Calculated properties

Se2S7 (space group #1), As_Se defect (site 2 of 2), doped with 25% arsenic by HSE06@PBE (remark: doubtful) -> computed widest DOS gap near the Fermi level EF 0.973 eV
Bi2Se3 (space group Pnma) by GGA-PBEsol -> formation energy -0.36 eV per atom; vs lab value: Bi2Se3 (R-3m): formation enthalpy -139.6 kJ/mol (powder, 298 K, EMF of concentration cells)
Pb4Zr2HfSnO12 (space group I4mm) by RPBE -> electron effective mass m* 0.34 mₑ
1T-HfS2, isolated sheet, 4 monolayers by PBE+D3(BJ) -> valence band maximum below the vacuum level 6.30 eV
InGa2AlAs4 (space group #160), (11-20) face, film 8.3 angstroms in thickness by GGA-PBE -> specific surface energy 0.51 J m-2
TiIrO4 (space group #119), (100) face, film 5.8 angstroms in thickness by vdW-DF2 -> mean density of states in a window of roughly ±0.2 eV centred on EF 0.568 states/eV per atom
A-type Y2O3, (0001) face, film 17.7 angstroms in thickness by GGA-PBEsol -> valence band maximum below the vacuum level 6.37 eV
B2 ScCd (space group #221), (110) face, film 9.9 angstroms in thickness by GGA-PBEsol -> mean nearest-neighbour distance 3.000 angstrom, height difference between the highest and lowest nuclei in the film 7.356 angstrom, separation of the closest pair of atoms 2.987 angstrom
wurtzite InP (space group #186), (10-10) face, film 7.3 angstroms in thickness by HSE06@PBE -> valence band maximum below the vacuum level 5.61 eV; vs lab value: InP (F-43m): ionisation energy 5.75 eV
PdSeS (space group #29), (100) face, film 11.6 angstroms in thickness by WC -> vacuum work function 4.75 eV
SnGe (space group F-43m), (110) surface, 10.8 Å film, hydrogen-capped by GGA-PBE (remark: doubtful: it includes the strain energy of another functional's geometry) -> E_surf with the bulk solid and H2 molecules as reference states 0.421 J m-2
RuO2 (space group #136), (001) face, film 7.7 angstroms in thickness by GGA-PBE -> mean density of states in a window of roughly ±0.2 eV centred on EF 0.491 states/eV per atom
zinc-blende SnC, (110) face, 3.6 Å slab, dangling bonds saturated with H by DFT-LDA -> valence band maximum below the vacuum level 5.16 eV
ordered SnS0.5Se1.5 (space group #156) by HSE -> computed widest DOS gap near the Fermi level EF 1.271 eV, computed ε(lowest unoccupied) − ε(highest occupied) 1.271 eV
NbRu3Al2 (space group #65) by GGA-PBEsol -> unit-cell edge length a 4.286 angstrom, unit-cell parameter b 12.73 angstrom, lattice parameter c 3.072 angstrom, theoretical density 8.916 g/cm³, mean nearest-neighbour distance 2.609 angstrom, separation of the closest pair of atoms 2.600 angstrom
AlSb (space group #156), Pb_Al defect, 1 of 18 replaced by GGA-PBEsol (remark: doubtful) -> M_tot per cell 0.494 μ_B, highest spin magnetic moment among all atomic sites 0.037 μ_B
Sc4InAl3N8 (space group #12) by revPBE -> computed widest DOS gap near the Fermi level EF 1.082 eV, computed ε(lowest unoccupied) − ε(highest occupied) 1.082 eV
NbMo2S6 (space group #8) by PBE+D3(BJ) -> computed energy gap 0.00 eV
CsRbSb2O6 (space group #225), Tl_Rb defect, 1 of 4 replaced by r²SCAN (remark: doubtful) -> mean density of states in a window of roughly ±0.4 eV centred on EF 0.084 states/eV per atom
CsCaCl3 (space group #65), -1.5% biaxial strain in the (110) plane, indexed on the ordered cell by GGA-PBE -> unit-cell edge length a 7.613 angstrom, unit-cell parameter b 7.818 angstrom, lattice parameter c 5.383 angstrom
InGa2Sb3 (space group #8), Ga_Sb^0 defect (next to 2 Ga and 2 In), 30 atoms per supercell, pure elements as reference by PET-OMat-S (machine-learned potential) -> ΔEf 0.94 eV
Sn3S2Se4 (space group #12) by GGA-PBE (remark: doubtful) -> hole conductivity effective mass (directional harmonic mean) 1.024 mₑ
Ag4GeCS6 (space group #8), (010) face, film 5.9 angstroms in thickness by r²SCAN -> computed energy gap 1.01 eV
ordered Bi2S1.5Te1.5, As_S defect (3-fold site) in a sheet, 1 of 6 replaced by DFT-LDA (remark: doubtful: it includes the strain energy of another functional's geometry) -> ΔE_sub 1.71 eV